First-principles data

[MS2] Si3GeO8 (R-3, rhombohedral): volume = 7.7 Å³/atom
[PET-MAD-S 1.6 (machine-learned potential)] hexagonal yttrium oxide (P-3m1, trigonal), uniaxially strained by +1.5% along [1-100]: volume = 13.6 Å³/atom [experimental value: unstrained Y2O3 (Ia-3): volume = 14.89 Å³/atom (diffraction)]
[DFT (PBEsol)] BAl3P3Sb (Pmm2): volume = 19.8 Å³/atom
[r2SCAN+SOC] Al4NP2Sb (P-4m2, tetragonal), (110)-plane biaxial strain: +0.8%: volume = 19.3 Å³/atom
[HSE06 hybrid DFT] BaCaS2 (R-3m, rhombohedral), (0001)-plane biaxial strain: +0.8%: volume = 28.0 Å³/atom
[HSE06 hybrid DFT] KSeO2F (P21/m), +1.6% uniaxial strain along [100]: volume = 19.6 Å³/atom
[DFT (PBEsol)] Si7C5 (P31m, trigonal): volume = 11.7 Å³/atom
[r2SCAN meta-GGA] tetragonal SrSnO3 (I4/mcm): volume = 13.2 Å³/atom [experimental value: SrSnO3 (Pnma): volume = 13.07 Å³/atom (diffraction)]